Simulation summary

## Nb2AuC in P63/mmc, +2% biaxial strain in the (11-20) plane
MS-B86bl results
computed VBM–CBM gap: 0.00 eV

## C2N4O4Se3 in C2/c, on the lattice of C2N4O4S3
GW (G₀W₀@r2SCAN) results
computed VBM–CBM gap: 2.57 eV

## OsCl4 in Cmmm
PBE0 results
largest single-site spin moment (m_max): 1.474 μB

## CuSc3O in Cmcm, at 6 GPa
r2SCAN results
V/N: 15.4 Å3/atom

## NaAlO2 (sodium aluminum dioxide) in P63/mmc
WC results
computed VBM–CBM gap: 1.92 eV

## GeSc2S4 in Cmme
LDA results
remark: doubtful: it includes the strain energy of another functional's geometry
E_form: -1.50 eV per atom

## C6H6F8O6 in C2/c, at 2 GPa
LDA results
direction-averaged hole mass mh (harmonic mean): 2.000 m₀

## HCl (hydrogen chloride) in Pnma, at 6 GPa
HSEsol results
electron effective mass: 0.56 m₀

## ScKTe2 in R-3m
PET-OMat-S (machine-learned potential) results
E_form: -1.26 eV per atom

## TiHfSSe2Te in Pm, +4.5% shear strain between [001] and [010]
r2SCAN+D3(BJ) results
remark: doubtful: the cells may differ in a second way, such as a distortion that only some of them made, so their differences needn't come from the stated change
mean nearest-neighbor separation: 2.540 Å
shortest bond length from Hf to its first coordination sphere: 2.500 Å
maximum distance from Hf to its first-shell neighbors: 2.873 Å

## ZnHg2Mg2Te5 in R3m, R3m order with 12% unlike pairs
r2SCAN results
V/N: 33.4 Å3/atom

## ZnSe (zinc monoselenide) in R3m, +1.5% biaxial strain in the (0001) plane
r2SCAN results
V/N: 23.2 Å3/atom
measured: unstrained ZnSe (F-43m): volume = 22.55 Å³/atom (diffraction)

## alpha-vanadia, +4.5% shear strain between [001] and [010]
rSCAN results
electron effective mass: 2.75 m₀

## Cu3Ag2Co2 in R3m
EAM (force field) results
V/N: 13.5 Å3/atom

## C14H24Si2 in C2/m
LDA results
V/N: 8.8 Å3/atom
measured: volume = 10.27 Å³/atom (173 K, diffraction)

## CuSc2AlO5 in P3m1
rev-vdW-DF2 results
V/N: 11.7 Å3/atom

## SnGe3Se2Te2 in R3m, -2.25% uniaxial strain along [1-100], other dimensions held
rev-vdW-DF2 results
remark: doubtful: the gap is so narrow that the bands may be inverted
direction-averaged hole mass mh (harmonic mean): 0.161 m₀

## Ba2Ag3Se2Te2 in I4/mmm
r2SCAN results
E_form: -0.89 eV per atom

## Zn2HgMgTeSe3 in Cc
PET-OMAD-S+D3(BJ) (machine-learned potential) results
V/N: 25.3 Å3/atom

## RbNiO6I in P312
HSE06 results
onset energy of strong light absorption (abs. coeff. 10/μm): 3.286 eV
index of refraction at 589 nm: 2.114
absorption index k at 193 nm: 1.040

## Sn4AgAuPd2 in P-3m1, +1.5% uniaxial strain along [0001]
r2SCAN results
average strain perpendicular to the loading direction: -0.503 %

## ZnCu3Ca2 in R-3m
PBEsol results
E_form: -0.12 eV per atom

## ZrCo6Si6 in P6/mmm, +2.25% shear strain between [1-100] and [0001]
MACE-MPA-0 (machine-learned potential) results
strain energy per atom: 1.723 meV atom⁻¹
shear stress component: 2.039 GPa

## Li2SiTeO6 in R3
r2SCAN results
bulk modulus K: 100 GPa